| Crystal | Symmetry | System | Method | Result | expt. |
|---|---|---|---|---|---|
| trigonal Ba2MgSn6 | P-3m1, No. 164 | (20-21) facet | RPBE | DFT-RPBE adsorption energy E_ad of molecularly adsorbed NH3 -0.49 eV | - |
| tetragonal BaO5Pr2Zn | I4/mcm, No. 140 | - | DFT-HSE06 | D_calc 6.95 g/cm3; energy relative to competing phases 4 meV atom⁻¹ | - |
| monoclinic Pt3Ti7 | C2/m, No. 12 | - | DFT-r2SCAN | average volume per atom 16.1 Å3/atom | - |
| rhombohedral Sc2SeSi | R-3m, No. 166 | - | r2SCAN+rVV10 | D_calc 4.00 g/cm3; energy relative to competing phases 61 meV atom⁻¹; energy of cohesion 5.32 eV per atom; density of states at the Fermi energy 0.17 per eV per atom | - |
| full-Heusler AlCo2Fe | - | (110) facet | DFT-r2SCAN | vacuum work function 4.77 eV | - |
| monoclinic AlCu5 | C2/m, No. 12 | slab: large | DFT-r2SCAN | E_ads(H) from r2SCAN -0.40 eV; E_ads(S) from r2SCAN -1.43 eV; r2SCAN-calculated ΔΔE_ads(H − S) 1.03 eV | - |
| rhombohedral MnO3Zn | R-3, No. 148 | - | r2SCAN+rVV10 | modulus of rigidity (G) 67 GPa; tensile modulus 182 GPa | - |
| tetragonal Al7CuSr2 | I4/mmm, No. 139 | - | DFT-r2SCAN | total magnetic moment per atom 0.00 μ_B/atom | - |
| monoclinic IrMgO4 | P21/c, No. 14 | - | DFT-r2SCAN | modulus of rigidity (G) 78 GPa; tensile modulus 204 GPa | - |
| alpha-BaO8P2Sn | - | - | DFT-r2SCAN | computed bandgap energy 4.80 eV | optical gap 3.65 eV (UV absorption edge, UV-Vis absorption) |
| monoclinic C3Ti4 | C2/m, No. 12 | - | r2SCAN+rVV10 | modulus of rigidity (G) 136 GPa; tensile modulus 335 GPa | - |
| Nb3Rh | Pm-3n | - | r2SCAN+rVV10 | average volume per atom 16.9 Å3/atom | volume 16.73 Å³/atom (diffraction) |